Calculated properties

wurtzite CdS, +3% [11-20] uniaxial strain / Stillinger-Weber (force field) / lowest optical phonon at the zone centre (negative if imaginary): 95.18 cm⁻¹
Cd₂MgSSe₂ (space group Imm2, #44), biaxially strained by -3.6% in the (001) plane / PBE / lattice constant a: 4.107 Å / lattice constant b: 12.34 Å / lattice constant c: 6.295 Å / density: 4.572 g/cm³ / mean distance to the nearest neighbour: 2.534 Å / shortest distance from Se to its first shell of neighbours: 2.578 Å
NiPdSi₂ (space group P2₁, #4), -1.5% [001] uniaxial strain / PBEsol (remark: doubtful) / uniaxial stress, positive in tension: -1.061 GPa
MgGeSb₂ (space group Pna2₁, #33) / PET-OMat-S (machine-learned potential) / energy of formation: -0.06 eV per atom
Sn2GeSiO8 (space group I-4) / PBEsol (remark: doubtful: it includes the strain energy of another functional's geometry) / energy of formation: -1.78 eV per atom
HfSSe (space group R3m), -2.4% uniaxial strain along [1-100] / PET-OMat-S+D3(BJ) (machine-learned potential) / energy relative to the unstrained cell: 3.614 meV/atom / uniaxial stress, positive in tension: -2.134 GPa
Ga₃InSe₃S (space group P3m1, #156), shear strain of +3% between the [11-20] and [0001] directions / PBE+D3(BJ) / hole mass (harmonic mean over directions): 0.205 m_e / energy relative to the unstrained cell: 0.706 meV/atom / shear stress: 0.303 GPa
Cs₂GeI₆ (space group Fm-3m, #225), -3.6% [110] uniaxial strain / SevenNet-0 (machine-learned potential) / volume: 45.0 Å³ per atom
Cs₂PNO₆ (space group Pm, #6), +2% biaxial strain parallel to (100), zero out-of-plane strain / PBE0@PBE / theoretical band gap: 5.80 eV
AuNi₃ (space group R-3m, #166) / LDA (remark: doubtful: it includes the strain energy of another functional's geometry) / energy of formation: 0.24 eV per atom
Bi₃Ni₂O₇ (space group Cmc2₁, #36) / PBE+U / volume: 13.7 Å³ per atom
zinc-blende GaSb (space group F-43m) / SCAN (remark: without LO-TO splitting) / top optical phonon: 227 cm⁻¹ [observed: highest zone-centre phonon = 225.6 cm⁻¹ (zinc blende, Raman scattering)]